compound, symmetry, experiment, theory, B_0 [GPa]
B2 MgAg, Pm-3m, "bulk modulus 67.6 GPa (beta', single crystal, 150 K, from single-crystal elastic constants)", vdW-DF-C09, 77
PtCoSi2, Pmc21, -, PBE, 187
monoclinic Mg6TeS2Se3, No. 5, -, PET-OMAD-S (machine-learned potential), 46
rhombohedral Mg2AsBr, No. 160, -, LDA, 30
cubic tungsten trisulfide (WS3), No. 221, -, PBEsol, 104
triclinic ZrGe2S2O4, No. 1, -, SevenNet-l3i5 (machine-learned potential), 35
tetragonal CoCuAl, No. 107, -, MACE-MPA-0 (machine-learned potential), 151
monoclinic ordered Hf0.75Zr0.25N, No. 12, -, MACE-MPA-0 (machine-learned potential), 271
perovskite potassium magnesium fluoride, No. 221, "bulk modulus 75.6 GPa (298 K, ultrasonic pulse superposition)", PBEsol, 73
hexagonal tungsten disilicide, No. 180, WSi2 (I4/mmm): bulk modulus 222 GPa, PBE, 221
hexagonal ordered Ba0.5Sr0.5Ga5, No. 191, -, PET-OMAD-S (machine-learned potential), 49
hexagonal CaHfPt10, No. 191, -, PET-OMat-S (machine-learned potential), 188
cubic Ba2OsAlS6, No. 225, -, PBEsol, 84
SnGe2Si2, Cm, -, SevenNet-0 (machine-learned potential), 57
orthorhombic HfWV2O8, No. 35, -, PET-OMat-S (machine-learned potential), 199
orthorhombic GePbCSn, No. 25, -, PBE, 52